DFT results

According to DFT (PBEsol), In7AlN7As (Pm) has a near-Fermi-level density of states (DOS, window half-width ≈ 0.4 eV) of 0.061 states/eV per atom.
At the DFT (PBEsol) level, AlGaAs2 (P-4m2) (+1.6% (001) biaxial strain) (remark: without LO-TO splitting) shows a highest Γ-point phonon frequency of 374 1/cm.
According to DFT (r2SCAN), rock-salt AgBr (Fm-3m) (at 1.5 GPa) has a lattice parameter a of 5.725 angstrom, a density ρ of 6.647 g/cc, an average distance from each atom to its closest neighbor of 2.863 angstrom, a minimum distance from Br to its nearest neighbors of 2.863 angstrom, a longest Br bond length in the first coordination shell of 2.863 angstrom and a relative volume change of -2.972 %. Experiment gives AgBr (Fm-3m) at ambient pressure a density of 6.47 g/cm³ (single crystal, 293 K). Experiment gives AgBr (fcc, Fm-3m) at ambient pressure a = 5.77 Å.
According to DFT (r2SCAN), boron phosphide (BP) (P63/mmc) has a near-Fermi-level density of states (DOS, window half-width ≈ 0.2 eV) of 0.243 states/eV per atom and a mean Fermi speed of 11.04 10⁵ m/s.
According to PET-MAD-S 1.6 (machine-learned potential), GaAl3P2N6 (P3m1) (remark: without LO-TO splitting) has a highest Γ-point phonon frequency of 708 1/cm.
According to RPBE, berlinite aluminum phosphate (remark: doubtful) has a harmonic mean of the directional hole effective masses of 3.958 m₀.
According to vdW-DF-cx, Cd2TeSe (Cm) has a V/N of 31.1 A^3/atom.
According to PBE0, yttrium tantalate (YTaO4) (I-4m2) has a calculated direct band gap of 5.257 eV. Measurements on YTaO4 (C2/c) find an optical gap of 5.0 eV (single crystal, absorption edge from Tauc plots of polarized transmittance).
At the DFT (PBE) level, Cd2Zn4S3Te3 (Cm) shows a calculated band gap of 0.47 eV.
According to rVV10, Ge2SbAlTe5 (P3m1) has a V/N of 29.8 A^3/atom.
At the PET-OMat-S (machine-learned potential) level, hexagonal close-packed osmium (+2.25% (0001) biaxial strain) shows an E_strain of 31.94 meV atom⁻¹ and a mean in-plane stress σ_∥ (positive = tensile) of 15.08 GPa.
According to MACE-MPA-0 (machine-learned potential), Ti3TaSi4 (Pmmm) has a G_Hill of 57.74 GPa and a Young's modulus E in the Hill approximation of 153.3 GPa.
According to PW91, NaMnF4 (Cmmm) (remark: doubtful: it includes the strain energy of another functional's geometry) has a formation enthalpy of -2.69 eV atom⁻¹.
According to DFT (PBEsol), MgHf2O5 (Cmcm) has a static ε_r of 11.7.
According to DFT (PBEsol), HfTiRu2O8 (P2/m) has a V/N of 10.9 A^3/atom.
According to DFT (PBE), a sheet of HfSnSeS3 (+1.6% uniaxial strain in its plane, at right angles to a shortest lattice vector) has an E_vac − E_CBM of 6.21 eV.
At the DFT (r2SCAN) level, a two-dimensional structure of BiSbI6 shows an E_vac − E_CBM of 3.99 eV.
At the DFT (PBEsol) level, PtNiGeSi (P21/m) (-2.25% (100) biaxial strain) shows a near-Fermi-level density of states (DOS, window half-width ≈ 0.2 eV) of 0.320 states/eV per atom.
According to CHGNet 0.3.0 (machine-learned potential), a two-dimensional structure of InGaS2 (uniaxial strain ε_xx = -0.5%, x ∥ shortest lattice vector) has an E_strain of 0.059 meV atom⁻¹ and a uniaxial membrane stress (negative in compression) of -0.135 N/m.
At the LDA+U level, marcasite-type iron diselenide (Pnnm) (+2% biaxial (010) strain at constant perpendicular cell length) shows a calculated direct band gap of 1.417 eV.
At the DFT (PBE) level, Be2YNbSi2 (P-3m1) (+1% (0001) biaxial strain) shows a near-Fermi-level density of states (DOS, window half-width ≈ 0.2 eV) of 0.209 states/eV per atom.
According to MACE-MPA-0 (machine-learned potential), TiNbSi2 (Fm-3m) has a formation enthalpy of -0.28 eV atom⁻¹.
At the DFT (LDA) level, Ir4GeSi3 (R3) shows a formation enthalpy of -0.52 eV atom⁻¹.
According to hybrid DFT (HSE06), Bi2Sb2S3Te3 (R3m) (+3% biaxial (001) strain at constant perpendicular cell length) has a calculated direct band gap of 0.590 eV.
At the DFT (PBEsol) level, Sr3HfZr2O9 (Cmmm) shows a density ρ of 6.072 g/cc, an average distance from each atom to its closest neighbor of 2.230 angstrom, a lattice parameter a of 5.828 angstrom, a cell parameter along the b axis of 17.48 angstrom, a lattice parameter c of 4.121 angstrom and an average first-shell bond length around the Sr site of 2.913 angstrom.
At the SevenNet-0 (machine-learned potential) level, HfZrNbN3 (P3m1) shows a V/N of 11.7 A^3/atom.
According to MACE-MPA-0 (machine-learned potential), Ba8Bi4OH2 (I4/mmm) has an elastic tensor component C44 of 12.62 GPa, a ν_VRH of 0.242, a longitudinal wave velocity of the polycrystalline aggregate of 2.914 km/s, a transverse acoustic velocity v_T in polycrystalline form of 1.701 km/s and a Debye temperature from elastic wave velocities of 169.3 K.
At the DFT (PBEsol) level, CoAuCu2Sn4 (P3m1) (-1% uniaxial strain along [11-20]) shows a V/N of 18.6 A^3/atom.
According to DFT (PBEsol), MnNiAl2 (P4/mmm) has a formation enthalpy of -0.45 eV atom⁻¹.
At the rev-vdW-DF2 level, BeAg2SiC2 (P-6m2) shows a V/N of 12.8 A^3/atom.
According to MS2, NiAl4 (C2/m) (at p = 15 GPa) has a V/N of 12.9 A^3/atom.
At the PET-OMAD-S (machine-learned potential) level, In3BP2As2 (R3m) shows a G_Hill of 27.84 GPa, a Young's modulus E in the Hill approximation of 73.49 GPa, an elastic tensor component C11 of 99.84 GPa, an elastic tensor component C12 of 48.45 GPa, an elastic tensor component C13 of 43.55 GPa and an elastic tensor component C33 of 147.9 GPa.